Simulation summary

orthorhombic AsGa2In2N3 in Pmm2, no. 25 by r²SCAN -> length of lattice vector a 3.480 Å, b 3.609 Å, c-axis length 10.12 Å, mass density 6.354 g/cm³, average distance from each atom to its closest neighbor 2.099 Å, shortest bond length from N to its first coordination sphere 2.004 Å
cubic AuCu4Hf in F-43m, no. 216, at 2 GPa by r²SCAN -> length of lattice vector a 6.863 Å, mass density 12.94 g/cm³, average distance from each atom to its closest neighbor 2.563 Å, shortest bond length from Hf to its first coordination sphere 2.846 Å, longest center-to-vertex distance in the Hf coordination polyhedron 2.972 Å, (V − V0)/V0 -1.122 %
LuBrI2 in P21/m, -0.75% biaxial strain in the (010) plane by r2SCAN+D3(BJ) -> length of lattice vector a 8.143 Å, b 3.922 Å, c-axis length 9.737 Å, mass density 5.812 g/cm³, average distance from each atom to its closest neighbor 2.935 Å, shortest bond length from I to its first coordination sphere 2.994 Å
KTaO3 in Pm-3m by r²SCAN -> length of lattice vector a 3.996 Å, mass density 6.976 g/cm³, average distance from each atom to its closest neighbor 2.163 Å, shortest bond length from Ta to its first coordination sphere 1.998 Å, longest center-to-vertex distance in the Ta coordination polyhedron 1.998 Å [measured: a = 3.99 Å (perovskite, cubic perovskite cell), density 7.022 g/cm³ (cubic perovskite, calculated from crystal structure)]
Ta4N3 in I4/mmm by r²SCAN -> length of lattice vector a 4.381 Å, c-axis length 8.577 Å, mass density 15.45 g/cm³, average distance from each atom to its closest neighbor 2.166 Å, shortest bond length from Ta to its first coordination sphere 2.144 Å, longest center-to-vertex distance in the Ta coordination polyhedron 2.300 Å
Si4C3Ge in Pmm2 by r²SCAN -> length of lattice vector a 3.122 Å, b 6.749 Å, c-axis length 4.674 Å, mass density 3.726 g/cm³, average distance from each atom to its closest neighbor 1.959 Å, shortest bond length from Ge to its first coordination sphere 2.299 Å
Na3TeF in Pm-3m by r²SCAN -> length of lattice vector a 4.668 Å, mass density 3.520 g/cm³, average distance from each atom to its closest neighbor 2.527 Å, shortest bond length from Te to its first coordination sphere 3.300 Å, longest center-to-vertex distance in the Te coordination polyhedron 3.300 Å [measured: a = 4.703 Å (powder, X-ray diffraction)]
AlTeS in Cmcm, at 4.5 GPa by GGA-PBEsol -> length of lattice vector a 3.593 Å, b 13.18 Å, c-axis length 5.285 Å, mass density 4.956 g/cm³, average distance from each atom to its closest neighbor 2.485 Å, mean distance between the aluminum site and the 6 closest atoms 2.580 Å